DFT results

1. orthorhombic Cd2Co3B2 (space group Cmmm, #65): PET-OMat-S (machine-learned potential) (remark: without LO-TO splitting) top zone-centre optical mode 818 cm⁻¹
2. Cu3Au-type Ni3Pt: WC lowest zone-center optical phonon frequency (negative if imaginary) 186.1 cm⁻¹
3. MgLaNS (space group R3m): r²SCAN theoretical density 4.737 g/cm^3, avg. NN distance r_NN 2.494 angstrom, lattice constant a 3.754 angstrom, c 18.04 angstrom, mean distance d_avg of the 6 nearest atoms from the Mg site 2.576 angstrom
4. cubic SnRhScMg (space group F-43m, #216): PET-OMAD-S (machine-learned potential) lowest zone-center optical phonon frequency (negative if imaginary) 59.39 cm⁻¹
5. hexagonal ReB2 (space group P6_3/mmc, #194): SevenNet-l3i5 (machine-learned potential) volume 9.0 Å³/atom
6. tetragonal Zn2MnBa2As2O2 (space group I4/mmm, #139), -0.5% biaxial strain in the (001) plane: PET-OMat-S (machine-learned potential) volume 20.1 Å³/atom
7. tetragonal Hg4CdS5 (space group I-4, #82): LDA calculated energy band gap 0.00 eV
8. hexagonal CoRuTa (space group P6_3/mmc, #194), at 6 GPa: PBEsol mean density of states in a window of roughly ±0.2 eV centred on E_F 0.648 states/eV per atom
9. orthorhombic Sn3SeTe2 (space group Immm, #71): LDA (remark: doubtful: it includes the strain energy of another functional's geometry) enthalpy of formation -0.29 eV per atom
10. orthorhombic Rh5Ti (space group Cmmm, #65): PET-MAD-S 1.6 (machine-learned potential) bulk elastic modulus 217 GPa
11. monoclinic GaAl3Se6 (space group Cm, #8): PBEsol enthalpy of formation -0.74 eV per atom
12. trigonal CdLiNaO2 (space group P3m1, #156), +3% biaxial strain in the (11-20) plane, other dimensions held: r2SCAN+D4 static dielectric constant κ 10.9
13. orthorhombic CoV5 (space group Cmmm, #65): r²SCAN (remark: without LO-TO splitting) top zone-centre optical mode 317 cm⁻¹
14. orthorhombic WMo3N2 (space group Pmm2, #25): r²SCAN mean density of states in a window of roughly ±0.4 eV centred on E_F 0.385 states/eV per atom, highest phonon frequency at q = 0 for the cell used in the calculation 581.8 cm⁻¹, formation energy referenced to the Pmmn phases of Mo2N and W2N -11.74 meV per atom
15. 1T-PtS2 (space group P-3m1): M06-SX calculated energy band gap 1.36 eV; vs observed: band gap 0.7 eV (powder, quoted from Hulliger)
16. tetragonal SnAl4Pt (space group P4/mmm, #123): mBEEF enthalpy of formation -0.45 eV per atom